Computed values

formula & symmetry & system & method & result & lab value \\
\hline
tetragonal copper aluminum ditelluride & I-42d, No. 122 & - & AMSET (on r2SCAN's bands) & μ$_{e}$ in the photodiode 268.9 cm2/V·s; hole mobility in the photodiode 195.6 cm2/V·s & - \\
tetragonal CaNa$_{2}$O$_{12}$P$_{4}$ & P4/nbm, No. 125 & - & PBE0 & computed band gap 8.28 eV & - \\
rhombohedral lithium scandium telluride Li$_{3}$Sc$_{5}$Te$_{8}$ & R-3m, No. 166 & - & HSE06 with spin-orbit coupling & momentum-space separation Δk of the Weyl nodes nearest the Fermi energy from HSE06 0.00 Å⁻¹; log₁₀ of the HSE06 free-electron density n (cm⁻³) at room temperature 21.24 & - \\
zinc blende silicon carbide & - & - & DFT (r2SCAN) & lattice thermal conductivity κ$_{a}$ at room temperature from r2SCAN BTE calculations 491.53 W/mK; lattice thermal conductivity along the b axis at room temperature (BTE, r2SCAN) 491.53 W/mK; c-axis lattice thermal conductivity at room temperature from the Boltzmann transport equation with r2SCAN 491.53 W/mK; κ-weighted median phonon MFP (r2SCAN, BTE, 300 K) 514.3 nm; r2SCAN-BTE orientationally averaged lattice thermal conductivity at room temperature in the isotopically pure limit 571.80 W/mK; r2SCAN BTE 4ph share of heat-carrying phonon scattering at room temperature 1.3 % & thermal conductivity 490 W/(m K) (β (3C), single crystal, 300 K), thermal conductivity 4.9 W/(cm K) (β) \\
Zr3Cu3Sn3H2 & P-62m & - & DFT (r2SCAN) & modulus of elasticity in shear 66 GPa; Young's modulus E 168 GPa & - \\
orthorhombic magnesium tungsten nitride Mg$_{3}$WN$_{4}$ & Pmn2$_{1}$, No. 31 & temperature: 300, mass of: W, mass: 28.0 & Boltzmann equation in r2SCAN, with W's mass set to 28 & average lattice thermal conductivity at room temperature (BTE, r2SCAN) with the atomic mass of one element changed 44.31 W/mK; largest eigenvalue of κ$_{lat}$ (r2SCAN, phonon BTE, T = 300 K, one element's mass altered) 47.82 W/mK; smallest principal component of the lattice thermal conductivity tensor at room temperature from the Boltzmann transport equation with r²SCAN and a modified mass for one element 40.16 W/mK; κ$_{lat}$ anisotropy ratio (max/min) at room temperature from the r2SCAN phonon BTE with mass substitution on a single element 1.19; mean phonon thermal conductivity of the isotopically pure crystal at room temperature from the Boltzmann transport equation in r2SCAN, with the mass of one element altered 46.86 W/mK; average phonon linewidth-to-frequency ratio at room temperature from the r2SCAN Boltzmann transport equation with the mass of one element modified 0.62 % & - \\
orthorhombic Pr$_{2}$Rh$_{2}$Cu intermetallic & Cmce, No. 64 & (112)-oriented surface & DFT (PBEsol) & E$_{surf}$ 1.37 J m⁻² & - \\
CeCu2K2S4 & C2/m & - & HSE06, with r2SCAN's spin-orbit correction & computed photodiode band gap 1.29 eV & - \\
orthorhombic strontium iron oxide Sr$_{4}$Fe$_{4}$O$_{11}$ & Cmmm, No. 65 & - & DFT (r2SCAN) & atomic volume 12.1 Å^3/atom & volume 12.17 Å³/atom (diffraction) \\
monoclinic silver zinc indium sulfide AgZnInS$_{3}$ & Cm, No. 8 & - & r2SCAN+rVV10 & modulus of elasticity in shear 19 GPa; Young's modulus E 53 GPa & - \\
cubic FeIr$_{3}$ intermetallic & Pm-3m, No. 221 & - & r2SCAN+DMFT at 600 K with a fixed double counting & relative change in resistivity for a tenfold reduction in the assumed scattering rate 75 % & - \\
tetragonal gallium aluminum arsenide Ga$_{2}$AlAs$_{3}$ & I-4m2, No. 119 & (116)-oriented surface & DFT (r2SCAN) & E$_{surf}$ 0.76 J m⁻² & - \\
rhombohedral cadmium cyanamide & R-3m, No. 166 & gap: own, wavelength: 589, thickness: 500 & r2SCAN+rVV10 with independent particles and r2SCAN+rVV10's gap & difference in optical absorption threshold between polarizations 0.13 eV; optical absorption coefficient α at 589 nm 0.00 per μm; theoretical maximum solar cell efficiency for a film 500 nm thick 0.7 %; IPA optical dielectric constant 4.48; V$_{d}$ 19.2 & - \\
hexagonal CaLuHg$_{6}$ intermetallic & P-6m2, No. 187 & (30-31)-oriented surface & DFT (r2SCAN) & E$_{surf}$ 0.63 J m⁻² & - \\
monoclinic barium bismuthate & C2/m, No. 12 & (31-1)-oriented surface & r2SCAN+rVV10 & E$_{surf}$ 0.81 J m⁻² & - \\
hexagonal ordered Ba$_{1.5}$Sr$_{1.5}$BiN & P6$_{3}$/mmc, No. 194 & - & hybrid DFT (HSE06) & computed smallest direct gap 1.31 eV & - \\